First-principles data

r2SCAN gives Sc2TaNbO8 (Pnc2) an average volume per atom of 11.6 Å^3/atom.

HSE06 predicts that AgSbAs (P213) (at 1 GPa) has an average DOS within approximately ±0.4 eV of the Fermi level of 0.390 states/eV per atom.

rev-vdW-DF2 gives Cu2VSeO3 (Cm) a total magnetic moment per atom of 0.12 μB/atom.

r2SCAN predicts that Y3InN2 (P63/mmc) has an average DOS within approximately ±0.4 eV of the Fermi level of 0.317 states/eV per atom.

HSE06 gives Sr2VNbO6 (C2/m) (no spin) (remark: doubtful: it includes the strain energy of another functional's geometry) an energy relative to the ferromagnetically initialized configuration of 1322 meV per V atom.

revPBE0 predicts that KNbSe2 (P63/mmc) has an average volume per atom of 22.9 Å^3/atom. In experiments on it, the volume is 22.34 Å³/atom (diffraction).

PBEsol predicts that In2PAs (Pm) (+1.5% biaxial strain in the (100) plane) has an average volume per atom of 27.2 Å^3/atom.

r2SCAN predicts that Cu3In2Sn3 (R-3m) has a calculated Eg of 0.00 eV.

MACE-MPA-0 (machine-learned potential) gives Cs3K2AgSb2 (R-3m) a bulk modulus of 16 GPa.

WC gives CrMoCN (P3m1) (+2% biaxial strain in the (0001) plane) an average DOS within approximately ±0.2 eV of the Fermi level of 0.514 states/eV per atom and a mean Fermi velocity ⟨vF⟩ of 3.919 10⁵ m/s.

r2SCAN predicts that Ta4Pd (I4/m) has a cell parameter a of 7.179 Å, a c of 3.381 Å, a crystallographic density Dx of 15.82 g cm⁻³, an average nearest-neighbor distance of 2.815 Å, a smallest first-neighbour distance of tantalum of 2.807 Å and a longest Ta–X distance (X = first-shell neighbor) of 3.381 Å.

HSE06 predicts that RbNa2Tl3I6 (C2/m) has an average volume per atom of 42.5 Å^3/atom.